First-principles data

trigonal ordered Mg0.5Zn0.5O (space group P3m1)
functional: HSE06@PBE
calculated band gap: 3.60 eV
observed: Mg0.5Zn0.5O (alloy, P63mc): band gap = 4.5 eV (film)

TaWRu3Co3 (space group P4mm)
functional: SCAN
remark: doubtful: it includes the strain energy of another functional's geometry
formation energy: -0.04 eV per atom

trigonal ZrSi3C2Ge2 (space group P3m1)
functional: DFT (LDA)
formation energy: 0.10 eV per atom

cubic perovskite lead hafnate, relaxed from Pmmm
functional: DFT-r2SCAN
formation energy: -2.85 eV per atom